Simulation summary

GGA-PBEsol gives a slab model of the (110) surface of aluminum arsenide (around 8 angstroms thick, outermost arsenic swapped out for phosphorus) an ionisation energy of 5.55 eV.
GGA-PBE predicts that monoclinic Cd5S3Se2 (Cm, #8) has a calculated electronic band gap of 0.74 eV.
PET-OMAD-S (machine-learned potential) predicts that V substituting for Ti in TiTaAl6 (P4/mmm) (under +1% of biaxial strain in the (001) plane, 1 in 4) has an energy of substitution of 0.70 eV.
rev-vdW-DF2 predicts that an atomically thin sheet of orthorhombic germanium monosulfide (3 ML) has an ionisation energy of 5.10 eV. As measured, GeS (orthorhombic (GeS-type, Pnma)) has an ionisation energy of 5.7 eV (photoemission).
PBE+D3(BJ) gives a sheet of 3R-TaS2 (R3m) (4 layers) a vacuum work function of 5.95 eV. When TaS2 (P63/mmc) is measured, the work function is 5.6 eV.
r2SCAN meta-GGA gives B2 ruthenium monosilicide(110) (10.2 Å slab) a N(E) within ~0.2 eV of EF of 0.343 states/eV per atom.
GGA-PBEsol predicts that a substitutional tin impurity at the indium site (SnIn) in monoclinic Al2In2OS5 (C2, #5) (12.5% Sn-doped) (remark: doubtful: the moment doesn't fit the electron count, so bands are partly filled on this k-mesh) has a total magnetic moment per cell of 0.889 Bohr magnetons and a maximum site-projected spin moment of 0.134 Bohr magnetons.
r2SCAN meta-GGA gives CdAlInTe4 (I-4) (remark: doubtful: it includes the strain energy of another functional's geometry) a mixing energy relative to CdIn2Te4 and CdAl2Te4 in the I-4 structure of -1.605 meV atom⁻¹.
PW91 gives tetragonal Al2CuNi(110) (P4/mmm, #123) (8.2 Å slab) (remark: doubtful: it includes the strain energy of another functional's geometry) a surface energy γ of 1.19 J/m².
PBE+D3(BJ) gives a neutral sulfur vacancy (VS) (site 5 of 8) in trigonal Mo2NbS8W (P3m1, #156) (36-atom supercell) (remark: doubtful) a N(E) within ~0.4 eV of EF of 0.237 states/eV per atom.
PBE+D3(BJ) predicts that a sheet of Sn2SSe3 (Pm) (2 layers) has a cleaving energy of 0.36 J/m².
HSE06@PBE predicts that monoclinic CdCl4Sn (C2/m, #12) has a calculated electronic band gap of 3.76 eV.
AM05 gives rhombohedral La3O6Sc (R3, #146) a volume of 15.5 Å³/atom.
PBE+D3(BJ) gives an atomically thin sheet of rhombohedral In2SSe (R3m, #160) (2 ML) a calculated min. direct gap of 1.254 eV.
HSE06@PBE gives ilmenite-type magnesium metasilicate(10-11) (15.6 Å slab) a calculated electronic band gap of 5.15 eV. In the lab, bulk MgSiO3 (enstatite, Pbca) shows a band gap of 8.8 eV (300 K, normal-incidence specular reflectance).
HSE06@PBE gives hexagonal GST-147 (P-3m1, #164) a calculated width of the largest electronic gap close to EF of 0.547 eV and a calculated E_gap (HOMO-LUMO) of 0.547 eV. As measured, GeSb4Te7 (amorphous) has an optical gap of 0.5 eV (film, optical transmission).
GGA-PBE predicts that Sr substituting for Sc in YScInN3 (P3m1) (1 in 4) (remark: doubtful) has a total magnetic moment per cell of 0.274 Bohr magnetons and a maximum site-projected spin moment of 0.027 Bohr magnetons.
MACE-MPA-0 (machine-learned potential) gives GaBP2 (R3m) a c44 of 44.42 GPa, a Hill-averaged Poisson ratio of 0.292, an empirically estimated Vickers hardness of 6.954 GPa, a polycrystalline longitudinal sound velocity of 6.479 km s⁻¹, a speed of sound (shear waves, polycrystal) of 3.513 km s⁻¹ and an elastic-constant Debye temperature TD of 464.6 K.
GGA-PBEsol predicts that monoclinic AgLiNa2O2 (C2/c, #15) (remark: doubtful: it includes the strain energy of another functional's geometry) has a mixing energy relative to LiAg3O2 and LiNa3O2 in the Ibam structure of -78.38 meV atom⁻¹.
PBE0@PBE gives zinc-blende gallium antimonide(110) (F-43m, #216) (17.1 Å slab) an E_vac − E_CBM of 3.40 eV. As measured, it has an electron affinity of 4.06 eV (single crystal, (110) face, photoelectric threshold minus gap).
GGA-PBE predicts that a neutral O vacancy (4-fold site) in A-type Y2O3 (P-3m1) (under +1% of biaxial strain in the (0001) plane, 30-atom cell, O-rich) has an energy of formation of 6.44 eV.
PBE+D3(BJ) gives the (11-20) surface of CdHgBe2S4 (P3m1) (7.5 Å film) (remark: doubtful: it includes the strain energy of another functional's geometry) a surface energy γ of 0.39 J/m².
DFT-LDA predicts that a (110) film of CuAl (about 10 Å thick, with Sn for the outermost Al) has a N(E) within ~0.2 eV of EF of 0.301 states/eV per atom.
GGA-PBEsol gives a neutral gallium vacancy (VGa) in cubic GaIn3P4 (P-43m, #215) (32-atom supercell) an average outward movement of the atoms coordinating the defect site of -0.208 Å and a largest atomic shift in the host crystal of 0.208 Å.